Task: estimate the AM05 result for tetragonal Mg2ScTiRh2Pt2 in P-42m, no. 111 (remark: doubtful: it includes the strain energy of another functional's geometry).
Answer: mixing energy relative to MgScRhPt and MgTiRhPt in the P-42m structure 12.21 meV per atom

Q: What does r2SCAN+D3(BJ) give for a neutral missing In atom (v_In) (site 1 of 5) in triclinic In5AlN5As in P1, no. 1 (24-atom supercell, referenced to the pure elements) (remark: doubtful: it includes the strain energy of another functional's geometry)?
A: The formation energy is 2.02 eV.

Q: What does r²SCAN give for the (001) surface of Mg8In3 in C2/m (11.1 Å film)?
A: The workfunction is 3.43 eV.

Q: What does vdW-DF-cx give for the (110) surface of tetragonal V4Mo5 in I4/mmm, no. 139 (12.9 Å thick)?
A: The workfunction is 4.40 eV.

Task: estimate the WC result for cubic CoCuAl2 in Fm-3m, no. 225.
Answer: DOS within ~0.4 eV of EF 0.522 states/eV per atom

Q: What does SCAN+rVV10 give for the (100) surface of orthorhombic HgS in Pmmn, no. 59 (6.3 Å thick)?
A: The VBM depth below vacuum is 6.06 eV.
Measurements on HgS (phase not stated) find an ionisation energy of 5.9 eV (photoelectric threshold).

Q: What does HSE give for Cu substituting for Mg in MgTa2O6 in P42/mnm (1 in 4) (remark: doubtful)?
A: The computed width of the largest electronic gap close to EF is 3.311 eV.
In experiments on MgTa2O6 (P42/mnm), the optical gap is 4.28 eV (at an unstated temperature, from the absorption edge in transmission, on a single crystal).

Task: estimate the HSE result for the (001) surface of orthorhombic Ti2NbSi6 in C222, no. 21 (6.6 Å thick).
Answer: DOS within ~0.2 eV of EF 0.701 states/eV per atom

Task: estimate the r2SCAN+rVV10 result for Ir incorporated on the Ru sublattice (Ir_Ru) (8-fold site) in tetragonal Y3NbRu4 in P4/mmm, no. 123 (on 1 of 16 sublattice sites).
Answer: DOS within ~0.4 eV of EF 0.439 states/eV per atom

Task: estimate the PET-MAD-S 1.6 (machine-learned potential) result for Ag incorporated on the Au sublattice (Ag_Au) in orthorhombic ScAuSnS2Se in Cmcm, no. 63 (on 1 of 6 sublattice sites).
Answer: substitution energy 0.05 eV

Q: What does r²SCAN give for rhombohedral Mg2IrAl3 in R-3m, no. 166?
A: The DOS within ~0.4 eV of EF is 0.330 states/eV per atom.

Task: estimate the HSE result for monoclinic Zn2SiF8 in C2/m, no. 12.
Answer: computed width of the largest electronic gap close to EF 7.101 eV and computed highest occupied to lowest unoccupied eigenvalue gap 7.101 eV

Q: What does r2SCAN+D3(BJ)-ATM give for neutral Li in an interstitial position (Li_i) in trigonal RbGeSbBr6 in P312, no. 149 (27-atom host supercell)?
A: The total magnetization of the cell is 1 Bohr magnetons.

Task: estimate the HSEsol result for the (100) surface of monoclinic Ti2CoIn in C2/m, no. 12 (6.2 Å thick).
Answer: computed energy band gap 0.00 eV

Task: estimate the HISS result for a (001) surface slab of BaMgS2 (roughly 9 angstroms thick, using the ordered phase's crystallographic axes, outermost barium atoms replaced by lead).
Answer: E_vac − E_CBM 3.55 eV

Task: estimate the HISS+SOC result for the (100) surface of Ba2MgAsSb in Cmc21 (4.7 Å film).
Answer: computed energy band gap 1.46 eV